[r²SCAN] sodium cyanate (space group R3m): mean atomic volume = 14 Å³/atom [experimental value: volume 13.93 Å³/atom (diffraction)]
[r²SCAN] La2Rh3Si (space group R-3m): mean atomic volume = 19 Å³/atom
[r²SCAN] Ga6GdO36Y17 (space group P1): mean atomic volume = 13 Å³/atom
[r²SCAN] Mg22Nd6Sc (space group R3m): mean atomic volume = 26 Å³/atom
[r²SCAN+rVV10] hexagonal gallium telluride: mean atomic volume = 30 Å³/atom [experimental value: GaTe (C2/m): volume 29.94 Å³/atom (diffraction)]
[r²SCAN] AgAu11In4Pd20Ti4 (space group P2): mean atomic volume = 16 Å³/atom
[r²SCAN] In2(CO3)3 (space group R32): mean atomic volume = 12 Å³/atom
[r²SCAN] CrO5V2 (space group Cmcm): mean atomic volume = 11 Å³/atom